{"compound": "CsCl-type HoRh", "expt.": "volume = 19.26 Å³/atom (diffraction)", "method": "SCAN", "mean atomic volume [Å^3/atom]": 19.0}
{"compound": "Hf₂InC MAX phase", "space_group": "P6₃/mmc", "method": "LAK", "mean atomic volume [Å^3/atom]": 18.2}
{"compound": "zinc-blende ZnSe", "space_group": "F-43m", "expt.": "volume = 22.55 Å³/atom (diffraction)", "method": "optB86b-vdW", "mean atomic volume [Å^3/atom]": 23.0}
{"compound": "BaLa2In2Se7", "space_group": "Pbam", "method": "vdW-DF-cx", "mean atomic volume [Å^3/atom]": 26.9}
{"compound": "spinel Na₂WO₄", "expt.": "volume = 13.59 Å³/atom (298 K, diffraction)", "method": "PBE+D3", "mean atomic volume [Å^3/atom]": 13.6}
{"compound": "rock salt MgS", "space_group": "Fm3̄m", "expt.": "volume = 17.61 Å³/atom (diffraction)", "method": "MS2", "mean atomic volume [Å^3/atom]": 17.4}
{"compound": "Pd3Pb", "space_group": "Pm-3m", "expt.": "volume = 16.16 Å³/atom (diffraction)", "method": "rev-vdW-DF2", "mean atomic volume [Å^3/atom]": 17.0}
{"compound": "hexagonal ReB₂", "expt.": "volume = 9.08 Å³/atom (diffraction)", "method": "rVV10", "mean atomic volume [Å^3/atom]": 9.3}
{"compound": "Cr₅B₃", "space_group": "I4/mcm", "expt.": "volume = 9.18 Å³/atom (diffraction)", "method": "DFT (r2SCAN)", "mean atomic volume [Å^3/atom]": 9.0}
{"compound": "CsTbCdSe₃", "space_group": "Cmcm", "expt.": "volume = 31.23 Å³/atom (153 K, diffraction)", "method": "B3LYP", "mean atomic volume [Å^3/atom]": 34.6}
{"compound": "CeSn₃", "space_group": "Pm3̄m", "expt.": "volume = 26.14 Å³/atom (diffraction)", "method": "r2SCAN+D4", "mean atomic volume [Å^3/atom]": 26.0}
{"compound": "CdCl2-type NiI2", "space_group": "R-3m", "method": "DFT (r2SCAN)", "mean atomic volume [Å^3/atom]": 30.9}
{"compound": "orthoferrite SmFeO3", "space_group": "Pnma", "expt.": "volume = 11.64 Å³/atom (296 K, diffraction)", "method": "PBE0", "mean atomic volume [Å^3/atom]": 11.6}
{"compound": "C16 Zr2Ni", "space_group": "I4/mcm", "expt.": "volume = 18.32 Å³/atom (diffraction)", "method": "r2SCAN+D3", "mean atomic volume [Å^3/atom]": 18.0}
{"compound": "Na₂B₈O₁₃", "space_group": "P2₁/c", "expt.": "volume = 10.70 Å³/atom (diffraction)", "method": "MACE-MPA-0 (a learned potential that was trained on PBE), at its own relaxed structure and not DFT's", "mean atomic volume [Å^3/atom]": 11.5}
{"compound": "CeSi", "space_group": "Pnma", "expt.": "volume = 24.42 Å³/atom (diffraction)", "method": "MACE-MPA-0 (a learned potential that was trained on PBE), at its own relaxed structure and not DFT's", "mean atomic volume [Å^3/atom]": 23.0}
{"compound": "TaPt₃", "space_group": "P2₁/m", "expt.": "volume = 15.35 Å³/atom (diffraction)", "method": "hybrid DFT (HSE06)", "mean atomic volume [Å^3/atom]": 15.4}
{"compound": "2H-WSe2", "space_group": "P63/mmc", "expt.": "volume = 20.15 Å³/atom (diffraction)", "method": "HSEsol", "mean atomic volume [Å^3/atom]": 20.5}
{"compound": "Ca2Fe2O5", "space_group": "Pnma", "expt.": "volume = 12.40 Å³/atom (diffraction)", "method": "RPBE", "mean atomic volume [Å^3/atom]": 13.1}
{"compound": "SrCu₂O₂", "space_group": "I4₁/amd", "method": "r2SCAN+D4", "mean atomic volume [Å^3/atom]": 14.4}
{"compound": "ZrGeO₄", "space_group": "I4₁/a", "expt.": "volume = 10.41 Å³/atom (diffraction)", "method": "DFT (PBEsol)", "mean atomic volume [Å^3/atom]": 10.4}
{"compound": "LaNiC₂", "space_group": "Amm2", "method": "HSE06+D3", "mean atomic volume [Å^3/atom]": 13.3}
{"compound": "L12 ScPt3", "space_group": "Pm-3m", "expt.": "volume = 15.45 Å³/atom (diffraction)", "method": "r2SCAN+D3", "mean atomic volume [Å^3/atom]": 15.5}
{"compound": "Heusler Pd₂TiIn", "method": "BLYP", "mean atomic volume [Å^3/atom]": 17.7}